Within r2SCAN, AuI (gold(I) iodide) (space group P4$_2$/ncm, no. 138) is found to have an electronic permittivity by r2SCAN of 6.58. Within r2SCAN, the magnesium self-interstitial in antifluorite magnesium germanide (space group Fm$\bar{3}$m, no. 225) is found to have a binding energy of one added Mg atom of -1.67 eV, a voltage for one added Mg atom of -0.84 V, a volume that one added Mg atom takes up of 11.1 Å³ and a change of the cell's net moment with one Mg atom added of 0.00 μB. Within r2SCAN, GaV$_7$ (space group F4$_1$32, no. 210) is found to have a density of 6.61 g/cm³, a cohesive energy of 4.59 eV/atom and a states at Fermi level of 1.195 per eV per atom. Within r2SCAN+rVV10, the (110) surface of Br$_4$MgRb$_2$ (space group I4/mmm, no. 139) is found to have a surface energy of 0.26 J/m2. Pt$_6$SmZr (space group Fm$\bar{3}$m, no. 225) was studied in r2SCAN, where its shear modulus equals 88 GPa and its Young's modulus equals 232 GPa. The (31$\bar{2}$) surface of Ca$_4$O$_5$Sr (space group C2/m, no. 12) was studied in the study of adsorption in HSE06 (starting from r2SCAN's structures), where its adsorption energy of F by HSE06 equals 0.96 eV. Within HSE06 with spin-orbit coupling where it matters, over all directions, Al$_7$GaN$_8$ (space group Cm, no. 8) is found to have a mean electron effective mass of 0.31 m_e. Within r2SCAN+rVV10, Y3GaC (space group Pm-3m) is found to have a density of 5.10 g/cm³, an energy above competing phases of 9 meV/atom, a cohesive energy of 5.37 eV/atom and a states at Fermi level of 0.07 per eV per atom. Within r2SCAN, the (110) surface of MgTa2O6 (space group Pbcn) is found to have a surface energy of 1.24 J/m2. Within r2SCAN+rVV10, NbS (niobium monosulfide) (space group P$\bar{6}$m2, no. 187) is found to have a volume of 15.5 Å³/atom. Experiment gives it a volume of 15.55 Å³/atom (diffraction). Within PBE0, Sr3Mg8Mn(PO4)8 (space group P-3) (remark: the magnetic order is undecided) is found to have a largest atomic moment of 4.37 μB and a magnetisation of 0.08 T. Within r2SCAN+rVV10, PdSeSn (space group P2$_1$3, no. 198) is found to have a density of 8.06 g/cm³, an energy above competing phases of 10 meV/atom, a cohesive energy of 4.04 eV/atom and a states at Fermi level of 0.12 per eV per atom. Within HSE06, Be$_8$NSb$_{15}$Si$_8$ (space group C2, no. 5) is found to have a formation energy of 0.04 eV/atom. Within G0W0@r2SCAN, HfIn$_2$S$_3$ (space group P2$_1$/m, no. 11) (start: r²SCAN) is found to have a least direct gap by G0W0 from r2SCAN of 1.13 eV and an excess of the least direct gap over the band gap by G0W0 from r2SCAN of 0.43 eV. Within r2SCAN, Al$_2$O$_9$Sc$_4$ (space group P2$_1$/c, no. 14) is found to have a shear modulus of 70 GPa and a Young's modulus of 183 GPa. Within r2SCAN, BiPt$_2$Y$_5$ (space group I4/mcm, no. 140) is found to have a volume of 26.2 Å³/atom. Dy$_2$Sn$_2$O$_7$ (dysprosium stannate) (space group Fd$\bar{3}$m, no. 227) was studied in r2SCAN, where its formation energy equals -2.86 eV/atom. Experiment gives it a formation enthalpy of -3072 kJ/mol (drop solution calorimetry with the oxides' enthalpies). Within PBEsol, BMn$_6$Si$_2$ (space group P$\bar{6}$2m, no. 189) is found to have a bulk modulus of 190 GPa. Within r2SCAN, HfReTa (space group P4/nmm, no. 129) is found to have a density of 16.80 g/cm³, an energy above competing phases of 79 meV/atom, a cohesive energy of 7.60 eV/atom and a states at Fermi level of 0.33 per eV per atom. Mg$_4$Se$_3$Te (space group Pmn2$_1$, no. 31) was studied in HSEsol, where its volume equals 27.5 Å³/atom. Br$_6$In$_2$Sn (space group R3, no. 146) was studied in r2SCAN with spin-orbit coupling, where its spin splitting at the conduction edge in r2SCAN equals 0.000 meV, its linear coefficient of the conduction edge's spin splitting in r2SCAN equals 0.06 eV Å, its share of Rashba's pattern in the conduction edge's spins in r2SCAN equals 70 %, its share of the conduction edge's spins on one axis in r2SCAN equals 49 %, its overall share of the conduction edge's spins on one axis in r2SCAN equals 49 % and its valley splitting of the valence edge in r2SCAN equals 0.000 meV. Within r2SCAN+rVV10, oxygen at an interstitial site in Cd$_2$SeTe$_3$Zn$_2$ (space group C2, no. 5) is found to have a binding energy of one added O atom of 0.50 eV, a volume that one added O atom takes up of 9.5 Å³ and a change of the cell's net moment with one O atom added of 0.00 μB. Ge$_2$Ni$_7$Zn$_6$ (space group Fd$\bar{3}$m, no. 227) was studied in r2SCAN, where its density equals 8.58 g/cm³, its energy above competing phases equals 22 meV/atom, its cohesive energy equals 3.51 eV/atom and its states at Fermi level equals 0.41 per eV per atom. In experiments on it, the density is 8.35 g/cm³ (filled Ni2Ti type, X-ray density, X-ray diffraction). boron subarsenide (B$_6$As) was studied in r2SCAN+rVV10, where its elongation of the equilibrium shape equals 1.08, its flatness of the equilibrium shape equals 1, its share of the equilibrium shape on its main form of face equals 47 %, its mean surface energy of the equilibrium shape equals 2.57 J/m², its formation energy of a 5 nm particle equals -0.020 eV per atom and its sphericity of the equilibrium shape equals 0.93.